Calculated properties

IPb$_{2}$Sb in R$\bar{3}$m | r²SCAN | cell volume per atom 36.5 Å3/atom
Ga$_{4}$Na in I4/mmm | LDA | cell volume per atom 19.0 Å3/atom; vs measured: volume = 20.17 Å³/atom (diffraction)
NbSi in Cmcm | WC (remark: doubtful: it includes the strain energy of another functional's geometry) | ΔH$_{f}$ -0.63 eV/atom
SrCaMgAs2 in Cmc21 | r²SCAN | orientationally averaged effective hole mass (harmonic average) 0.373 mₑ | highest Γ-point phonon frequency of the simulation cell 299.6 cm^-1
Bi$_{2}$BrLaO$_{4}$ in P4/mmm | HSE06 | theoretical minimum direct band gap 2.870 eV
B$_{6}$Hf$_{2}$Zr in P6/mmm | r²SCAN | D$_{calc}$ 9.467 g/cc | mean NN distance 2.042 Å | a-axis lattice constant 5.448 Å | cell parameter along the c axis 3.501 Å | average distance from the Zr site to its 12 nearest neighbors 2.528 Å
Mg4TeO7 in R3 | LDA (remark: doubtful: the cell and its end members may not have kept one structure) | formation energy referenced to the Pa$\bar{3}$ phases of MgO$_{2}$ and MgTe$_{2}$ 251.1 meV atom⁻¹
As$_{3}$KMg$_{4}$ in R$\bar{3}$m, in the KMg$_{4}$Sb$_{3}$ lattice | PBEsol+D3 | lowest Γ-point phonon frequency excluding acoustic modes (imaginary reported as negative) 62.59 cm^-1
C$_{2}$SiTi$_{2}$V in P3m1 | PBEsol | ΔH$_{f}$ -0.82 eV/atom
ordered Sn$_{0.125}$Ge$_{0.125}$Si$_{0.75}$ in Amm2 | HSE06 | theoretical bandgap 0.60 eV
As$_{2}$Ga$_{3}$In$_{3}$Sb$_{4}$ in P3m1 | SevenNet-l3i5 (machine-learned potential) | compression modulus 37 GPa
GeO$_{2}$ in I4$_{1}$/amd | DD-PBE0 | theoretical minimum direct band gap 5.825 eV; vs measured: GeO2 (rutile, P42/mnm): band gap = 4.68 eV